Simulation summary

rVV10 predicts that delta-gallium selenide (P63mc, No. 186) (uniaxial strain ∥ [1-100]: +2%) has a mean atomic volume of 26 Å³/atom. Experiment gives unstrained GaSe (P63mc) a volume of 24.41 Å³/atom (diffraction).
HSE predicts that La2RuTe (R-3m, No. 166) has a mean atomic volume of 30 Å³/atom.
GGA-PBEsol gives Co3Ni (Pm-3m, No. 221) a net magnetization of 1.4 μB/atom.
HSE predicts that tetragonal perovskite potassium niobate has a calculated minimum vertical band gap of 3.831 eV.